Ga$_6$MnNi$_5$ (Immm) / DFT-PBEsol (remark: not the ground state) / longest distance from Ga to its first shell of neighbours 3.047 Å
AsO$_6$SbU, atomically thin sheet, +2% biaxial strain in its plane / HISS / theoretical smallest direct gap 4.599 eV
La3CP (Cmcm) / HSE12 / density of states within about 0.2 eV of the Fermi level 0.618 states/eV per atom
Fe$_3$PtSi$_4$ (R3) / DFT (LDA) (remark: doubtful: it includes the strain energy of another functional's geometry) / formation energy -0.63 eV per atom
PtSnSr (P2$_1$3) / r²SCAN+rVV10 / volume 28.0 Å³ per atom; vs experimental value: PtSnSr (Pnma): volume 23.97 Å³/atom (diffraction)
CdK$_2$SiTe$_4$ (Fmm2) / DFT-HSE06 / theoretical band gap 1.38 eV
cubic Al$_3$Ti, -1.5% biaxial strain in the (001) plane / DFT (LDA) / density of states within about 0.2 eV of the Fermi level 0.587 states/eV per atom / mean Fermi velocity 5.171 10⁵ m/s
BiGaSe (R$\bar{3}$m) / r²SCAN+rVV10 / density of states within about 0.2 eV of the Fermi level 0.384 states/eV per atom
Co$_3$Re$_2$Zn (P$\bar{3}$m1) / SevenNet-0 (machine-learned potential) (remark: doubtful: this method may have relaxed the cell to another structure than the given one; without LO-TO splitting) / highest zone-center phonon 259 cm⁻¹
Cu7Cd (Fm-3m), +0.75% uniaxial strain along [001] / vdW-DF-cx / density of states within about 0.2 eV of the Fermi level 0.313 states/eV per atom
C$_5$Hf$_3$MoV (Cm) / DFT-r2SCAN / volume 11.3 Å³ per atom
Hf2CrMn (Fm-3m), -1% uniaxial strain along [111] / DFT-PBEsol / theoretical band gap 0.00 eV
CsHgCl3 (Pm-3m), on the lattice of CsPbCl3 / DFT-PBEsol / longitudinal speed of sound in a polycrystal 2.147 km/s / transverse speed of sound in a polycrystal 1.223 km/s / elastic Debye temperature 123.2 K
La$_2$O$_6$RuTi (P4/mmm) / MACE-MPA-0 (machine-learned potential) (remark: without LO-TO splitting) / highest zone-center phonon 663 cm⁻¹
PdGeSe4 (P2/m) / r²SCAN+rVV10 / density of states within about 0.2 eV of the Fermi level 0.134 states/eV per atom
Fe$_7$Ni (I4/mmm) / PBEsol+DMFT / largest lasting moment of a d shell in the paramagnet 1.838 μB / largest instantaneous moment of a d shell 2.377 μB
ordered inverse spinel O$_4$TiZn$_2$, +1.5% biaxial strain in the (001) plane, other dimensions held / rigid-ion Morse (force field) / energy relative to the unstrained cell 5.239 meV/atom / mean in-plane stress, positive in tension 5.038 GPa
Rh$_2$Ta$_3$V (Fmm2) / vdW-DF3-opt1 / density of states within about 0.2 eV of the Fermi level 0.850 states/eV per atom
Au$_6$Pd$_2$Ru (Immm) / DFT-r2SCAN / spin polarisation near the Fermi level -51.43 %
AsGa$_6$N$_2$P$_3$ (P3m1), +1.5% shear strain between [1-100] and [0001] / DFT-PBEsol / theoretical band gap 0.00 eV
AgAl$_3$Pr (I4mm) / BEEF-vdW / density of states within about 0.2 eV of the Fermi level 1.089 states/eV per atom / spin polarisation near the Fermi level 68.37 % / largest spin moment on one atom 2.097 μB
Sc2Ni6B (Fm-3m), +1.6% uniaxial strain along [110] / rMS-RPBEl / density of states within about 0.2 eV of the Fermi level 0.630 states/eV per atom
As$_2$BIn$_2$N (Imm2) / OFR2 / density of states within about 0.2 eV of the Fermi level 0.159 states/eV per atom
B$_4$CrMgMn$_2$ (Pmmm) / SevenNet-0 (machine-learned potential) (remark: without LO-TO splitting) / highest zone-center phonon 924 cm⁻¹